compound	space group	case	method	remark	calculated band gap [eV]	experiment
Ni0.2Mg0.8Au2F8	P21/c	substitutionally disordered alloy	HSE06 hybrid DFT	-	4.0	-
AgGaSSe	I-42d	substitutionally disordered alloy	HSE06 hybrid DFT	-	1.8	AgGaSSe (alloy, I-42d): band gap = 2.33 eV (nanostructure, UV-vis absorption edge extrapolation)
Ba0.5Sr0.5Cu2O2	I41/amd	substitutionally disordered alloy	HSE06 hybrid DFT	-	2.8	-
Ca0.75Sr0.25V4O9	P4/n	random alloy	HSE06 hybrid DFT	-	4.0	-
LaMo2SbO9	C2/c	-	r2SCAN meta-GGA	-	3.5	-
Ba2RhIr	R3m	-	r2SCAN+rVV10	-	0.0	-
Bi2Te3-type In2Te3	-	-	r2SCAN+rVV10	-	0.0	In2Te3 (α, F-43m): band gap = 1.1 eV (298 K)
LaV0.75Rh0.25O3	P21/c	random alloy	HSE06 hybrid DFT	-	2.3	-
TlBiHg2Br8	P-1	-	r2SCAN+rVV10	-	2.2	-
V8GaC4	C2/m	-	r2SCAN meta-GGA	-	0.0	-
LaY0.25In0.75O3	Pnma	substitutionally disordered alloy	HSE06 hybrid DFT	-	4.8	-
InAlSb (In content 88.9%)	F-43m	substitutionally disordered alloy	HSE06 hybrid DFT	-	0.6	-
Cd0.625Sn0.375Se	P63mc	substitutionally disordered alloy	HSE06 hybrid DFT	The cell didn't keep the structure that is given, since its atoms moved up to 2.0 Å from their sites and it was strained by 6%, so its values are those of a distorted form	1.5	-
Sr0.257Ba0.743O2	I4/mmm	substitutionally disordered alloy	HSE06 hybrid DFT	-	4.2	-
LuV0.5Rh0.5O3	Pnma	substitutionally disordered alloy	HSE06 hybrid DFT	-	2.3	-
Ti3.5V0.5O7	P1	substitutionally disordered alloy	HSE06 hybrid DFT	-	1.1	-
Li2CuP	P63/mmc	-	r2SCAN meta-GGA	-	0.0	-
Cu2Hg0.25Fe0.75SiS4	Pmn21	random alloy	HSE06 hybrid DFT	-	2.4	-
ZnGe0.75Si0.25As2	I-42d	substitutionally disordered alloy	HSE06 hybrid DFT	-	1.3	-
Ba0.1Ca0.9MoO4	I41/a	substitutionally disordered alloy	HSE06 hybrid DFT	-	4.9	-
(Al0.75Co0.25)2O3	R-3c	substitutionally disordered alloy	HSE06 hybrid DFT	-	4.3	-
HgZnTe (Hg content 37.1%)	F-43m	substitutionally disordered alloy	HSE06 hybrid DFT	-	1.3	-
Bi2Te0.333Se2.667	R-3m	substitutionally disordered alloy	HSE06 hybrid DFT	-	0.8	-
ZnSn0.125Ge0.875As2	I-42d	random alloy	HSE06 hybrid DFT	-	1.0	-